DFT results

According to PBE0, cubic ZrMnF6 (biaxially strained by +1% in the (001) plane) has a volume per atom of 17.9 Å^3/atom.
At the r²SCAN level, Pb2Zn2Se3Te [Pm] shows a volume per atom of 28.9 Å^3/atom.
At the OFR2 level, ZnAu2TiLa [I-4m2] shows a volume per atom of 20.6 Å^3/atom.
According to r²SCAN, V10TiZr [C2/m] has a volume per atom of 14.4 Å^3/atom.
At the PET-OMat-S (machine-learned potential) level, HgSiF6 [R-3] shows a volume per atom of 13.8 Å^3/atom.
According to r²SCAN, MgK2SiTe4 [I-4] has a volume per atom of 36.8 Å^3/atom.
According to HSE, NaCl-type SnSb has a volume per atom of 28.6 Å^3/atom. In experiments on it, the volume is 28.79 Å³/atom (diffraction).
At the SevenNet-l3i5 (machine-learned potential) level, FeAu2Sb [I4/mmm] (remark: not the ground state; doubtful: it relaxed to a cell whose proportions differ from the given one's by over 8%) shows a volume per atom of 18.1 Å^3/atom.
According to rVV10, Mo2Ge [I4/mmm] has a volume per atom of 15.8 Å^3/atom.
At the HSE12 level, BiYNa2O4 [P2/m] (at a pressure of 5 GPa) shows a volume per atom of 13.6 Å^3/atom.
According to r2SCAN+rVV10, LaNiGe [I41md] has a volume per atom of 20.9 Å^3/atom.
At the BEEF-vdW level, Pb3BaSe4 [Cmmm] shows a volume per atom of 32.6 Å^3/atom.